Task: estimate the RPBE result for Cs3Sb2I9 (space group P-3m1).
Answer: cell volume per atom 57.0 A^3/atom
Measurements on it find a volume of 46.04 Å³/atom (diffraction).

Q: What does rev-vdW-DF2 give for Ruddlesden-Popper Ba3Zr2S7 (space group P42/mnm)?
A: The cell volume per atom is 26.5 A^3/atom.
As measured, Ba3Zr2S7 (P42/mnm) has a volume of 26.32 Å³/atom (153 K, diffraction).